DFT results

MgIn2Se4 (#121)
functional: PBEsol
volume: 27.7 Å³/atom

ScMnNi4 (F-43m)
functional: MACE-MPA-0 (machine-learned potential)
energy of formation: -0.33 eV/atom

BeCu2Br2Cl2 (#42)
functional: r2SCAN
volume: 21.9 Å³/atom

Sc2Co3Ga (R-3m)
functional: LDA
remark: without LO-TO splitting
top optical phonon: 371 cm-1

ilmenite-type LiNbO3
functional: optB88-vdW
theoretical band gap: 3.77 eV
measured: LiNbO3 (R3c): optical gap 3.95 eV (taking the gap as indirect, at an unstated temperature, by optical absorption, on a near-stoichiometric single crystal)

CdZnSe2 (R3m), +2% biaxial strain in the (0001) plane
functional: SevenNet-l3i5 (machine-learned potential)
volume: 27.4 Å³/atom

SrNi2Al3 (P6/mmm)
functional: AM05
volume: 16.9 Å³/atom

WPt2Al (P4/mmm)
functional: LDA
volume: 14.3 Å³/atom

Y2In2GaN5 (R-3m)
functional: r2SCAN
density: 7.127 g/cm³
mean distance to the nearest neighbour: 2.323 Å
lattice constant a: 3.342 Å
lattice constant c: 39.54 Å
mean distance from the Y site to its 6 nearest neighbours: 2.373 Å

BaSrLaRuO6 (#146), +3% strain along [11-20], no Poisson relaxation
functional: HSE06
remark: not the ground state
net moment: 0.30 μB/atom

Zn3Al (#139)
functional: HISS
remark: without LO-TO splitting
top optical phonon: 232 cm-1

IrPt7 (#225)
functional: r2SCAN
density of states within about 0.2 eV of the Fermi level: 1.633 states/eV per atom

Ga4BSb5 (#119)
functional: PBEsol
bulk modulus: 58 GPa

Cs5CuSb2 (#166)
functional: HSE06
theoretical band gap: 1.47 eV

LaPtAsO (#129)
functional: vdW-DF-C09
remark: doubtful: it includes the strain energy of another functional's geometry
energy of formation: -1.93 eV/atom

Sr2CaTe3 (#164)
functional: SCAN
volume: 35.9 Å³/atom

Cs2SnGeF2Br4 (Pm)
functional: r2SCAN
remark: doubtful
hole mass (harmonic mean over directions): 1.424 m_e

CsNa2Bi (#166)
functional: PET-MAD-S 1.6 (machine-learned potential)
remark: without LO-TO splitting
top optical phonon: 165 cm-1

wurtzite BP (P63mc), +1.6% uniaxial strain along [11-20], other dimensions held
functional: PET-OMat-S (machine-learned potential)
energy relative to the unstrained cell: 3.450 meV/atom
uniaxial stress, positive in tension: 5.854 GPa

Cu2HgSiSTeSe2 (#8)
functional: PBEsol
energy of formation: -0.26 eV/atom

BaYTe2 (#166)
functional: MACE-MPA-0 (machine-learned potential)
elastic constant C44: 38.15 GPa
Poisson's ratio (Hill average): 0.268
longitudinal speed of sound in a polycrystal: 3.704 km/s
transverse speed of sound in a polycrystal: 2.086 km/s
elastic Debye temperature: 210.3 K

La2Rh2AlSi (#99), constrained to the La2Co2AlSi lattice
functional: TM
density of states within about 0.2 eV of the Fermi level: 0.440 states/eV per atom

Cu3Au-type Pt3Ti
functional: r2SCAN
energy of formation: -0.92 eV/atom

CsKLi2Se2 (#99)
functional: PBEsol
volume: 26.4 Å³/atom

La2PTe (#123)
functional: SCAN
density of states within about 0.2 eV of the Fermi level: 0.375 states/eV per atom
mean Fermi velocity: 6.981 10⁵ m/s

BeHgZnS3 (#44), +0.75% (100) biaxial strain
functional: r²SCAN+D4
theoretical band gap: 1.66 eV

BaSO3 (#11), constrained to the BaSeO3 lattice
functional: PBEsol
theoretical band gap: 4.29 eV

InGaSSe (#12)
functional: rVV10
volume: 25.5 Å³/atom

Ba2Sr2CaO5 (#8)
functional: r²SCAN+D3(BJ)
remark: doubtful
hole mass (harmonic mean over directions): 1.002 m_e

GaAl3N4 (#115)
functional: PET-OMat-S (machine-learned potential)
mean lattice thermal conductivity at 300 K: 107.7 W/(m K)
lattice thermal conductivity across the c axis at 300 K: 129.2 W/(m K)
lattice thermal conductivity along the c axis at 300 K: 64.45 W/(m K)
mean lattice thermal conductivity at 300 K with a single isotope of each element: 111.7 W/(m K)

HfTi4S4Se6 (#156), uniaxial strain ε = -2.4% along [1-100]
functional: HSE06+D3(BJ)
volume: 19.6 Å³/atom

LaCoZn (#187)
functional: PBEsol
energy of formation: -0.09 eV/atom